Calculations on AgAl [#166] with PBE+D3 yield a density of states within about 0.2 eV of the Fermi level of 0.290 states/eV per atom. With PBE+D3(BJ), we obtain for InB3N2P2 [#11] a volume of 13 Å³ per atom. Calculations on a sheet of Bi3SbSe3Te3 with HSE06 hybrid DFT (remark: doubtful) yield an ionization potential of 6.1 eV. Calculations on yttrium nickel borocarbide [#139] with PBE+rVV10L yield a density of states within about 0.2 eV of the Fermi level of 0.493 states/eV per atom. With DFT (PBEsol), we obtain for C substituting for O in Hf6O [#163] (1 in 6) a density of states within about 0.4 eV of the Fermi level of 0.604 states/eV per atom. With DFT (PBE), we obtain for Zn substituting for Al in InAlS3 [#155] (1 in 6) (remark: doubtful: it includes the strain energy of another functional's geometry) a substitution energy of 2.3 eV. With DFT (PBEsol), we obtain for the (001) surface plane of TiW2 [#69] (6.7 Å film) a calculated band gap of 0.0 eV. With r2SCAN meta-GGA, we obtain for N substituting for C (site 2 of 2) in Si2CGe [P3m1] (1 in 8) a lattice constant a of 3.495 Å, a lattice constant c of 11.61 Å, a mean distance from the doped site to its 4 nearest neighbours of 2.093 Å and a change in volume per atom of 0.562 %. With rev-vdW-DF2, we obtain for a two-dimensional (2D) nanosheet of InGa5Te6 [#8] (2 layers) a cleavage energy of 0.3 J/m². Calculations on Ti substituting for Sc in L12 ScAl3 [Pm-3m] (12.5% Ti) with r2SCAN meta-GGA yield a density of states within about 0.4 eV of the Fermi level of 0.304 states/eV per atom. Calculations on the (110) surface plane of WFe2Al [#225] (6.2 Å film) with vdW-DF (remark: not the ground state) yield a work function of 4.5 eV. With MS2, we obtain for Sb substituting for S (site 1 of 3) in CdBe3S3Se [#156] (1 in 12) (remark: doubtful: it includes the strain energy of another functional's geometry) a substitution energy of 3.3 eV. With SevenNet-0 (machine-learned potential), we obtain for ordered CuIn0.5Ga0.5O2 [#164] a shear modulus (Hill average) of 31.35 GPa, a Young's modulus (Hill average) of 87.44 GPa, an elastic constant C11 of 165.8 GPa, an elastic constant C12 of 93.89 GPa, an elastic constant C13 of 107.6 GPa and an elastic constant C33 of 380.6 GPa. Calculations on B2 HfRu [#221] with DFT-LDA yield a calculated band gap of 0.0 eV. Calculations on the (001) surface plane of rocksalt cesium bromide (3.6 Å film) with DFT-LDA yield an ionization potential of 5.5 eV. Experimentally, CsBr (Pm-3m) has an ionisation energy of 7.29 eV (photoelectric threshold). With optB88-vdW, we obtain for the (010) surface plane of ordered GeS0.5Te0.5 [#8] (6.0 Å film) a calculated smallest direct gap of 1.048 eV. Calculations on ordered Mg0.6Zn0.4O [#12] with MACE-MPA-0 (machine-learned potential) yield a shear modulus (Hill average) of 88.35 GPa and a Young's modulus (Hill average) of 223.6 GPa. With DFT (PBEsol), we obtain for the (100) surface plane of CeFeSi [#129] (8.0 Å film) a net magnetic moment of 0.0 μB per atom. Calculations on the (001) surface plane of CoFe [#67] (7.9 Å film) with WC yield a calculated band gap of 0.0 eV. In experiments on bulk CoFe (phase not stated), the band gap is 0 eV (metallic, no gap). Calculations on ordered Sn0.25Si0.5Ge0.25O2 [#5] with DFT (PBEsol) yield a density of 3.386 g/cm³, a mean distance to the nearest neighbour of 1.666 Å, a lattice constant a of 7.138 Å, a lattice constant b of 7.120 Å, a lattice constant c of 7.248 Å and a β of the conventional cell of 90.01 °. Calculations on BaSi [Cmcm] with DFT (PBE) yield a volume of 32 Å³ per atom. Experiment gives it a volume of 30.97 Å³/atom (diffraction). With PET-MAD-S 1.6 (machine-learned potential), we obtain for Al3InP2Sb2 [Cm] a formation energy of -0.4 eV per atom. With DFT-LDA, we obtain for vanadium substituting for W in WMo2C3 [#187] (1 in 4) a lattice constant a of 2.870 Å, a lattice constant c of 8.360 Å, a mean distance from the doped site to its 6 nearest neighbours of 2.149 Å and a change in volume per atom of -1.073 %. With DFT (PBE), we obtain for Li2AlBS4 [#82] a density of 2.114 g/cm³, a mean distance to the nearest neighbour of 2.117 Å, a lattice constant a of 5.506 Å, a lattice constant c of 9.322 Å, a mean distance from B to its 4 nearest neighbours of 1.949 Å and a mean distance from Al to its 4 nearest neighbours of 2.276 Å. With PBE+D3(BJ), we obtain for ordered Mg0.5Zn0.5Br2 [#10] a mean spacing of the layers of 6.243 Å. Calculations on As substituting for Si (next to 5 Si and 5 Ti) in ordered TiGe0.5Si1.5 [#5] (16.7% As) with r2SCAN meta-GGA yield a density of states within about 0.4 eV of the Fermi level of 0.301 states/eV per atom. With PBE+D3(BJ), we obtain for a two-dimensional (2D) nanosheet of Sb2SeTe2 [#160] (1 layer) (remark: doubtful) an ionization potential of 5.4 eV. Calculations on ordered Sn0.5Ge0.5Se2 [#10] with rev-vdW-DF2 (remark: doubtful) yield a density of states within about 0.2 eV of the Fermi level of 0.161 states/eV per atom. With DFT (PBE), we obtain for the (001) surface plane of CaGe [#63] (3.9 Å film) a density of states within about 0.2 eV of the Fermi level of 1.112 states/eV per atom. With DFT (PBE), we obtain for a neutral Hf monovacancy in ordered Hf0.5Zr0.5O2 [#115] (under +2.4% of biaxial strain in the (001) plane, 48-atom cell) a net spin moment of the cell of 4 μB and a largest spin moment on one atom of 0.677 μB. Calculations on a two-dimensional (2D) nanosheet of indium monosulfide [#194] (4 layers) with DFT-LDA yield an electron affinity of 5.2 eV. Calculations on MnP-type palladium monogermanide [#62] with DFT (PBE) yield a density of states within about 0.4 eV of the Fermi level of 0.300 states/eV per atom.